DFT results

| Formula | Symmetry | Functional | Result | measured |
|---|---|---|---|---|
| Ba5Si8O21 | #15 | r²SCAN | linear pressure coefficient of Eg 69.3 meV/GPa; theoretical volume deformation potential of the band gap aV -3.93 eV; theoretical rate of change of the minimum vertical gap with the natural logarithm of volume -3.93 eV; B 56.7 GPa | - |
| C14H14N4O4Zn | #9 | r²SCAN+rVV10 | linear pressure coefficient of Eg -91.0 meV/GPa; theoretical volume deformation potential of the band gap aV 1.14 eV; theoretical rate of change of the minimum vertical gap with the natural logarithm of volume 1.14 eV; B 12.6 GPa | - |
| Sr2Zn3P2O14Te2 | #14 | r²SCAN | linear pressure coefficient of Eg -2.3 meV/GPa; theoretical volume deformation potential of the band gap aV 0.16 eV; theoretical rate of change of the minimum vertical gap with the natural logarithm of volume 0.34 eV; B 67.8 GPa | - |
| MoO2(HPO4)·H2O | #11 | r²SCAN+rVV10 | linear pressure coefficient of Eg 15.5 meV/GPa; theoretical volume deformation potential of the band gap aV -0.46 eV; theoretical rate of change of the minimum vertical gap with the natural logarithm of volume -0.44 eV; B 29.8 GPa | - |
| SnBaO3 | #148 | r²SCAN | linear pressure coefficient of Eg 43.3 meV/GPa; theoretical volume deformation potential of the band gap aV -4.28 eV; theoretical rate of change of the minimum vertical gap with the natural logarithm of volume -3.45 eV; B 98.8 GPa | SnBaO3 (cubic perovskite, Pm-3m): bulk modulus 176 GPa (powder, 300 K, high-pressure synchrotron x-ray diffraction) |
| PtVO4 | I41md | r²SCAN | linear pressure coefficient of Eg 1.1 meV/GPa; theoretical volume deformation potential of the band gap aV -0.28 eV; theoretical rate of change of the minimum vertical gap with the natural logarithm of volume -0.35 eV; d(log moment)/d(log volume) 0.71; B 258 GPa | - |
| ordered Mg2Sn0.5Ge0.5 | #123 | r²SCAN | linear pressure coefficient of Eg -8.2 meV/GPa; theoretical volume deformation potential of the band gap aV 0.41 eV; theoretical rate of change of the minimum vertical gap with the natural logarithm of volume 0.41 eV; B 50.2 GPa | - |
| Sr2C3 | #43 | r²SCAN | linear pressure coefficient of Eg -5.3 meV/GPa; theoretical volume deformation potential of the band gap aV 0.30 eV; theoretical rate of change of the minimum vertical gap with the natural logarithm of volume -1.06 eV; B 56.6 GPa | - |